First-principles data

Experimentally, Mg0.25Zn0.75O (alloy, P63mc) has a band gap of 3.83 eV (film, optical absorption). hybrid DFT (HSE06) predicts that ordered Mg0.25Zn0.75O (No. 215) (at a pressure of 2 GPa) has a calculated direct gap Eg,dir of 2.952 eV.

DFT (r2SCAN) gives B20 RuGe (P213) (-2% uniaxial strain along [001]) (remark: without LO-TO splitting) an ω_max(Γ) of 302 cm^-1.

r2SCAN+D3(BJ)-ATM predicts that AsRhZr (No. 216) has a static dielectric constant κ of 21.2.

vdW-DF-cx gives Hf2S2Se4V (No. 156) (using the Hf2ZrS2Se4 cell parameters) a net spin moment of 0.12 Bohr magnetons per atom.

PET-OMat-S (machine-learned potential) gives HfIn3Nb2Ti6 (No. 65) (-1.2% (001) biaxial strain) an E_strain of 1.847 meV/atom and an average in-plane stress (tensile positive) of -1.368 GPa.

DFT-PBEsol predicts that KN2Ta (No. 122) (remark: without LO-TO splitting) has an ω_max(Γ) of 1023 cm^-1.

hybrid DFT (HSE06) predicts that O9PbSi4 (No. 5) has a theoretical density of 4.939 g/cm³, a mean nearest-neighbor separation of 1.690 Å, a cell length a of 7.057 Å, a unit-cell parameter b of 11.11 Å, a c-axis length of 4.355 Å and an angle β between the conventional lattice vectors a and c of 114.1 °.

DFT (r2SCAN) predicts that ordered SiSbTe0.5Se2.5 (No. 1) (remark: doubtful: it includes the strain energy of another functional's geometry) has a ΔHf of -0.33 eV per atom.